| Formula | Symmetry | Case | measured | Method | Remark | Result |
|---|---|---|---|---|---|---|
| Sc6Ge7Br | Pmmn | - | - | r2SCAN+rVV10 | - | formation energy per atom -0.89 eV atom⁻¹ |
| Zn2GeTe4 | I-42m | (102) surface plane | - | r2SCAN+rVV10 | - | surface energy σ 0.47 J/m^2 |
| Mo9Pd2Pt | C2/m | - | - | DFT (PBEsol) | - | magnetization M 0.00 μB per atom |
| HfSb2S5 | R-3m | - | - | r2SCAN+rVV10 | - | shear modulus G 22 GPa; Young's modulus 55 GPa |
| Y11CuGa20O48 | C2 | - | - | r2SCANh | - | mean atomic volume 11.5 Å^3/atom |
| Ba3Ta4O12 | P4/mmm | - | - | DFT (r2SCAN) | - | ρ 8.34 g/cm^3; E_hull (compound itself excluded from the hull) 24 meV per atom; E_coh per atom 7.00 eV atom⁻¹; density of states at the Fermi level 0.19 per eV per atom |
| wurtz-stannite Li2CdGeS4 | - | - | volume = 21.10 Å³/atom (296 K, diffraction) | HSE06+D3 | - | mean atomic volume 20.2 Å^3/atom |
| LiV3N4 | P6_3/mmc | - | - | DFT (r2SCAN) | the magnetic order is undecided | maximum on-site magnetic moment 0.35 Bohr magnetons; magnetization 0.00 T; absolute spin polarisation at the Fermi level 0.00 %; FM stabilisation energy against the most favourable competing order -2 meV per magnetic atom |
| full-Heusler Co2MnSn | - | (110) surface plane | - | DFT (r2SCAN) | - | surface energy σ 1.75 J/m^2 |
| CaNiPt4 | P-6m2 | (10-10) surface | - | DFT (r2SCAN) | on the CaPt side of (10−10), O next to Ca, H to Ca and Pt | r2SCAN activation energy for dissociation of adsorbed H2O 0.08 eV; r2SCAN TS energy for H2O dissociation relative to the gas-phase molecule and clean surface -0.82 eV |
| Pt3Sc4GeO14 | R-3m | - | - | DFT (r2SCAN) | - | ρ 7.49 g/cm^3; E_hull (compound itself excluded from the hull) 10 meV per atom; E_coh per atom 5.79 eV atom⁻¹ |
| ZnIn2GeN4 | Pmn2_1 | - | - | DD-RSH-CAM with spin-orbit coupling | - | theoretical band-gap energy 1.88 eV |
| V47CrGa15BC16 | Pm | - | - | DFT (r2SCAN) | - | maximum on-site magnetic moment 1.53 Bohr magnetons; magnetization 0.00 T; absolute spin polarisation at the Fermi level 5 % |
| ordered SrHf0.25Ti0.75O3 | P4/mnc | - | - | hybrid DFT (HSE06) | - | theoretical band-gap energy 3.82 eV |
| Ta14N14H | P-6 | - | - | DFT (r2SCAN) | - | ρ 14.52 g/cm^3; E_coh per atom 7.47 eV atom⁻¹; density of states at the Fermi level 0.431 per eV per atom |
| strontium nitrate | Pa-3 | - | - | DFT (r2SCAN) | - | weighted surface energy of the Wulff shape 0.26 J/m^2; percentage of total facet area from the dominant form in the equilibrium morphology 69 %; equilibrium crystal shape (ECS) flatness 1; equilibrium crystal shape (ECS) elongation 1; particle sphericity from the Wulff construction 0.92; 5 nm particle formation energy -1.143 eV atom⁻¹ |